When Li2NiH5 (space group P4/mmm) is calculated with r2SCAN, harmonic, the lowest Γ-point optical phonon frequency (r2SCAN, negative if imaginary) is 151 cm⁻¹, the highest Γ-point phonon frequency without LO-TO splitting (r2SCAN) is 1914 cm⁻¹, the ω_min at cell-doubling q-points (r2SCAN, negative if imaginary) is -52 cm⁻¹, the r2SCAN most negative phonon frequency (0 if no imaginary modes) is -52 cm⁻¹ and the highest r2SCAN phonon frequency is 1945 cm⁻¹.
When 6R-lead iodide is calculated with rev-vdW-DF2, the V/N is 47 Å3/atom. Experiment gives PbI2 (R-3m) a volume of 41.84 Å³/atom (diffraction).
When Y3MgN (space group Pm-3m) is calculated with GGA-PBEsol, the V/N is 22 Å3/atom.
When NaTlSe2 (space group R-3m) is calculated with r²SCAN, the static dielectric constant is 25.
We ran r2SCAN+rVV10 on YGaI (space group P-3m1) and found that its net spin moment is 0.0 μ_B/atom.
When PbBiO2Cl (space group P4/mmm) is calculated with r²SCAN, the formation energy is -1.4 eV/atom.
When CsPd5GaTe2 (space group P4/mmm) is calculated with r2SCAN+rVV10, the mass per unit volume is 8.25 g/cm3, the ΔE vs. competing phases is -1 meV per atom, the cohesive energy per atom is 4.06 eV/atom and the density of states at the Fermi energy is 0.36 per eV per atom.
We ran G0W0@r2SCAN (with r2SCAN's spin-orbit coupling added) on RaBaNH (space group R-3m) and found that its calculated Eg^dir (G0W0+SOC) is 1.84 eV and its calculated offset of the smallest direct gap above the band gap in G0W0 with SOC is 0.00 eV.
We ran GGA-PBEsol on Li2MgCl4 (space group Pmn21) and found that its lowest eigenvalue of the piezoelectric strain tensor d_3jk (field along polar axis 3) is -14.7 pC/N, its maximum thickness-shear mode (TSM) coupling k² is 16.8 %, its largest transverse piezoelectric stress coefficient e31,f of a film clamped in plane is 0.27 C/m2 and its maximum energy harvesting figure of merit e31,f²/ε is 1.5 GPa.
We ran HSE06+D3 on Zn4Se2I3Br (space group C2) and found that its calculated smallest valence-to-conduction band separation at the same k-point is 3.08 eV and its mass per unit volume is 5.09 g/cm3.
When NdNiSb (space group P63/mmc) is calculated with r2SCAN+rVV10, the transport spin polarization (negative if minority spins dominate) is 0.0 %, the r.m.s. velocity on the Fermi surface is 3.96 10⁵ m/s, the ωp,min over all directions is 1.94 eV, the ρλ product is 27.8 10⁻¹⁶ Ω m², the best-axis resistivity scaling figure of merit ρ0 × λ is 23.4 10⁻¹⁶ Ω m² and the resistivity scaling figure of merit ρ0 × λ (worst axis) is 44.5 10⁻¹⁶ Ω m².
We ran GGA-PBEsol on La2Mg (space group I4/mmm) and found that its mass per unit volume is 5.34 g/cm3 and its density of states at the Fermi energy is 1.25 per eV per atom.
We ran r2SCAN+rVV10 on cubic perovskite BaMoO3 (space group Pm-3m) and found that its V/N is 13 Å3/atom.
We ran an independent-particle absorption spectrum (r2SCAN+rVV10, shifted to HSE06's gap) on Li2HgO2 (space group I4/mmm) and found that its ε∞ (IPA) is 4.83, its IPA birefringence Δn(0) in the static limit is 0.371, its zero-frequency IPA refractive index n(0) is 2.20, its spread in the absorption edge across light polarizations is 0.38 eV and its calculated absorption onset relative to the band gap is 1.20 eV.
When LiPtH2 (space group P4/mmm) is calculated with r²SCAN, the V/N is 9 Å3/atom.
We ran r²SCAN on alpha-diplatinum silicide and found that its V/N is 16 Å3/atom. In experiments on it, the volume is 15.49 Å³/atom (diffraction).
When LaZnPb (space group P63/mmc) is calculated with r²SCAN, the transport spin polarization (negative if minority spins dominate) is 0.0 %, the ωp,min over all directions is 0.83 eV, the maximum directional plasma frequency ωp,max is 1.13 eV, the ρλ product is 173.5 10⁻¹⁶ Ω m², the best-axis resistivity scaling figure of merit ρ0 × λ is 153.9 10⁻¹⁶ Ω m² and the resistivity scaling figure of merit ρ0 × λ (worst axis) is 232.7 10⁻¹⁶ Ω m².
When CdAlCl4 (space group P-1) is calculated with r2SCAN+rVV10, the static dielectric constant is 6.
When TlAuSe (space group Cmcm) is calculated with HSE06, the calculated band-gap energy is 1.0 eV.
We ran r²SCAN on Sr4Ti5P2O9 (space group P4/mmm) and found that its formation energy is -2.9 eV/atom.
We ran DD-r2SCANH with spin-orbit coupling on NaLaS2 (sodium lanthanum sulfide) (space group R-3m) and found that its bandgap difference (lowest direct − fundamental, DD-r2SCANH) is 0.44 eV.
We ran r²SCAN on ThPd2 (space group Cmcm) and found that its mass per unit volume is 11.88 g/cm3, its ΔE vs. competing phases is 30 meV per atom, its cohesive energy per atom is 5.60 eV/atom and its density of states at the Fermi energy is 0.59 per eV per atom.
When VTcBC (space group Cmcm) is calculated with LDA, the attenuation length at a wavelength of 30.4 nm from time-dependent DFT is 15.0 nm, the attenuation length at a wavelength of 58.4 nm from time-dependent DFT is 5.6 nm, the TD-DFT reflectivity R at λ = 30.4 nm is 0.67 % and the TD-DFT reflectivity R at λ = 58.4 nm is 29.3 %.
We ran r²SCAN on Zr5Al4 (space group P63/mcm) (remark: the magnetic order is undecided) and found that its net spin moment is 0.0 μ_B/atom.
When Cu5Zn4Ga (space group P4/mmm) is calculated with r²SCAN, the hyperbolic bandwidth is 0.00 eV, the C*ab is 10, the CIE 1976 lightness (L*) is 80, the a* value is 10, the colour coordinate b* is 0.00 and the smallest principal plasma frequency ħω_p is 8.01 eV.
We ran r2SCAN+rVV10 on Ba2CdSi2 (space group Immm) and found that its V/N is 29 Å3/atom.
We ran r2SCAN+rVV10 on ZnCrF8 (space group R-3) and found that its formation energy is -2.1 eV/atom.
We ran r2SCAN+rVV10 on AlPS4 (aluminum thiophosphate) (space group I-4) and found that its mass per unit volume is 2.33 g/cm3, its ΔE vs. competing phases is -15 meV per atom and its cohesive energy per atom is 3.95 eV/atom.
We ran r²SCAN on Na2PtSe2 (space group Cmc21) (remark: without LO-TO splitting) and found that its highest phonon wavenumber at q = 0 (without LO–TO splitting) is 227 cm⁻¹.
We ran r²SCAN on LiMg2Zr (space group Fm-3m) and found that its formation energy is 0.2 eV/atom.
We ran vdW-DF-cx on NbSCl (space group P63mc) and found that its V/N is 19 Å3/atom.
We ran r2SCAN+rVV10 on Zr3Mo2TeS9 (space group P312) and found that its net spin moment is 0.0 μ_B/atom.